Compound & Space group & Case & experimental value & Theory & Remark & Result \\
\hline
crocoite (lead chromate) & - & - & - & Boltzmann equation in r2SCAN & - & mean phonon Γ/ω at 300 K (r2SCAN BTE) 9.33 % \\
LaAsTe & Pnma & - & - & HSE06 & - & computed direct band gap 0.55 eV \\
CaGd2Te4 & C2/m & - & - & r2SCAN & - & mass density 5.71 g/cc; E_hull (compound itself excluded from the hull) 2 meV atom⁻¹; cohesive energy per atom 4.48 eV/atom \\
Zn2Si2As3P & C2 & - & - & Boltzmann equation in r2SCAN+rVV10 & - & ratio of coherence conductivity κc to total lattice thermal conductivity κL at 300 K (BTE with the r2SCAN functional) 0.26 %; ratio of κL in the most conductive direction to that in the least conductive at 300 K (Boltzmann transport, r²SCAN) 1.11; lattice thermal conductivity along the least conductive direction at 300 K (BTE, r2SCAN) 20.58 W/m·K; mean phonon Γ/ω at 300 K (r2SCAN BTE) 0.62 %; average lattice thermal conductivity at 300 K (r2SCAN+rVV10) 21.65 W/m·K \\
Pd3S2(02-21) slab & R32 & - & - & r2SCAN & perhaps lowered by a distortion & surface energy 0.77 J/m² \\
Cu2BaGeSe4 & P3121 & - & - & r2SCAN+rVV10 & - & net magnetization 0.00 μB per atom \\
MgLa3N(211) slab & Pm-3m & - & - & r2SCAN & - & E_vac − EF 2.53 eV \\
Zn2SeS & P-4m2 & - & - & derived from HSE06 and from r2SCAN's bands fitted to HSE06's (with spin-orbit coupling) & - & computed band gap in the presence of spin-orbit coupling 2.66 eV \\
InSbS3 & Pnma & - & - & HSE06 & - & computed band gap Eg 2.13 eV \\
BaIn2Te2S2 & Cccm & - & - & r2SCAN's bands fitted to HSE06's (with spin-orbit coupling) & - & Eg used (HSE06+SOC) 2.44 eV \\
MoNb2Hf & Immm & - & - & r2SCAN & - & V/N 18.2 Å³/atom \\
Sc2Sr2Ge2O & I4/mmm & - & - & r2SCAN & - & mass density 4.48 g/cc; E_hull (compound itself excluded from the hull) -78 meV atom⁻¹; cohesive energy per atom 4.77 eV/atom; total density of states (TDOS) at EF 0.05 per eV per atom \\
Fe13Ge2 & P-1 & - & - & PBEsol & - & mean spin polarization of the phonon-limited electrical conductivity 71 %; largest phonon-limited transport spin polarisation along any direction 76 %; abs(mean current spin polarization), e–ph scattering only 71 %; phonon-limited electrical resistivity at 300 K in the lowest-resistivity direction 20.48 uOhm cm \\
Zr6N5 & C2/m & (131) surface & - & r2SCAN & - & E_vac − EF 2.59 eV \\
Al2Fe3Si4(150) slab & Cmcm & spin polarization neglected & - & r2SCAN & - & E_vac − EF 4.76 eV \\
Ag2InGaO4 & C2/m & (10-1) surface & - & r2SCAN & - & surface energy 0.81 J/m² \\
PrAsTe & Pnma & - & - & r2SCAN & - & bulk modulus B 64 GPa \\
Ti2CaBaO6 & I4mm & - & - & r2SCANh & - & heat of formation -3.41 eV/atom \\
BaBF5(101) slab & Pmn21 & - & - & r2SCAN & - & surface energy 0.37 J/m² \\
Ir2Mn & Immm & - & - & r2SCAN & - & shear modulus 146 GPa; Young modulus 367 GPa \\
CrSi & P213 & no spin & CrSi (P213): volume 12.33 Å³/atom (diffraction) & r2SCAN & - & V/N 11.8 Å³/atom \\
Pd8Ge & I4/mmm & - & - & r2SCAN+rVV10 & - & width of the hyperbolic energy window 0.00 eV; chroma 5; CIELAB lightness 85; a* (CIE 1976 L*a*b*) -1; b* 5; minimum plasma energy over polarizations 5.17 eV \\
Ti2C & Fd-3m & - & - & r2SCAN+rVV10 & - & bulk modulus B 151 GPa \\
Sn2AlZr5(101) slab & I4/mcm & - & - & PBEsol & - & E_vac − EF 3.71 eV \\